First-principles data

HSE12s run on CdZnSe2 (space group Pmn21) finished: calculated electronic band gap = 2.0 eV [expt.: CdZnSe2 (alloy, F-43m): band gap = 2.1 eV (experimental value quoted from Adachi's 2009 compilation)]
HSEsol run on YAgSe2(001) slab (space group P-421m, #113), 12.8 Å film finished: calculated electronic band gap = 2.3 eV